At the HSE level, orthorhombic CrZn3N4 (#31) shows a calculated Eg of 2.12 eV. At the r²SCAN level, La8Rh7 (P-3m1) shows a calculated Eg of 0.00 eV. At the r²SCAN level, tetragonal Bi2AgO4 (#130) shows a rigidity modulus of 15 GPa and a modulus of elasticity of 40 GPa. At the r²SCAN level, BeSnP2 (I-42d) shows a calculated minimum vertical gap between the valence and conduction bands of 1.39 eV. According to r²SCAN, tetragonal ZnIr4 (#87) has a magnetization M of 0.00 μ_B/atom. According to HSE, phenakite (Be2SiO4) has a calculated minimum vertical gap between the valence and conduction bands of 7.95 eV. Experimentally, it has a band gap of 8.5 eV (single crystal, 300 K, estimate from VUV reflection and luminescence excitation spectra). According to r2SCAN+U, orthorhombic Fe2Ba3O7 (#68) has a maximum on-site magnetic moment of 3.36 Bohr magnetons, a magnetic polarization J of 0.55 T and a magnetic energy difference ΔE = E_other − EFM (lowest-energy other order) of 1 meV per magnetic atom. At the r2SCAN+rVV10 level, triclinic NbTaO5 (#2) shows an atomic volume of 11.9 Å^3/atom. At the r2SCAN+rVV10 level, orthorhombic SnPtO4 (#62) shows a magnetization M of 0.00 μ_B/atom. At the r2SCAN+rVV10 level, BaSr7In4O12Cl4 (Cm) shows an incompressibility of 83 GPa. At the r²SCAN level, tetragonal Co5MnLu2B2 (#127) shows an E_form of -0.32 eV per atom. According to r²SCAN, trigonal Ta2Ca4O9 (#158) has an incompressibility of 139 GPa. At the r²SCAN level, triclinic TlBa6Sr6O26 (#2) shows a density of 5.28 g/cc, a decomposition energy ΔEd (compound minus competing phases) of 61 meV/atom and a crystal binding energy relative to isolated atoms of 4.46 eV per atom. According to r²SCAN, tetragonal Ni14TiSi (#123) has a magnetization M of 0.42 μ_B/atom. According to DD-r2SCANH with spin-orbit coupling, BeGaAsTe (P2221) has an excess of the smallest direct bandgap over the fundamental bandgap at the DD-r2SCANH level of 0.02 eV. At the HSE level, CdIn2Te4 (P-42m) shows a calculated minimum vertical gap between the valence and conduction bands of 1.53 eV. In the lab, CdIn2Te4 (I-4) shows a smallest direct gap of 1.25 eV (293 K, unpolarized, optical absorption).